{"formula": "ordered Na1.25Li0.75S", "sg": "Pm", "xc": "DFT (r2SCAN)", "E_form [eV per atom]": -1.33}
{"formula": "Pb3CdSSe3", "sg": "Imm2", "case": "+0.5% biaxial strain in the (001) plane", "xc": "HSE12", "calculated smallest valence-to-conduction band gap at the same k-point [eV]": 1.761}
{"formula": "La3AsS2", "sg": "Immm", "xc": "revTPSS", "remark": "doubtful: it includes the strain energy of another functional's geometry", "E_form [eV per atom]": -2.05}
{"formula": "chalcopyrite silver gallium sulfide", "sg": "I-42d", "xc": "DFT (r2SCAN)", "remark": "without LO-TO splitting", "top zone-centre optical mode [cm-1]": 359, "experimental value": "highest zone-centre phonon = 368 cm⁻¹ (a transverse E mode)"}